Calculated properties

At the DFT-r2SCAN level, Cs2SnZn (space group I4/m) shows a mean atomic volume of 47.7 Å³/atom.

At the r2SCAN+rVV10 level, In2Li2MgPd3 (space group Immm) (spin-restricted) shows a mean atomic volume of 16.2 Å³/atom.

At the r2SCAN+rVV10 level, F5RbSi (space group P4/mmm) shows a mean atomic volume of 15.1 Å³/atom.

According to DFT-r2SCAN, MgO6Ra2W (space group Fm-3m) has a mean atomic volume of 14.0 Å³/atom.

According to r2SCAN+rVV10, CF2Mo2 (space group R-3m) has a mean atomic volume of 11.5 Å³/atom.

According to r2SCAN+D4, As3PO2S3 (space group P21/m) has a mean atomic volume of 21.5 Å³/atom.

At the DFT-r2SCAN level, Ni5Sb4Ti4 (space group P-43m) shows a mean atomic volume of 16.3 Å³/atom.

At the DFT-PBE level, CsCuMnS2 (space group I-4m2) shows a mean atomic volume of 23.0 Å³/atom.

At the DFT-PBE level, HgSnAs2 (space group I-42d) shows a mean atomic volume of 29.7 Å³/atom.

According to r2SCAN+rVV10, KTa2O4Cl2F (space group I4/mmm) has a mean atomic volume of 17.1 Å³/atom.

According to r2SCAN+rVV10, yttrium monobromide (YBr) (space group C2/m) has a mean atomic volume of 28.3 Å³/atom.

At the DFT-PBE level, PbFCl-type barium fluoroiodide shows a mean atomic volume of 30.4 Å³/atom. Experimentally, it has a volume of 28.74 Å³/atom (diffraction).

At the DFT-r2SCAN level, Fe2NiPd (space group I-4m2) shows a mean atomic volume of 12.6 Å³/atom.

At the DFT-r2SCAN level, C3La2N6 (space group C2/m) shows a mean atomic volume of 17.7 Å³/atom.

According to DFT-r2SCAN, Fe3AuB2 (space group P6/mmm) has a mean atomic volume of 10.9 Å³/atom.

According to DFT-r2SCAN, B2C2Ca (space group I4/mcm) has a mean atomic volume of 10.6 Å³/atom.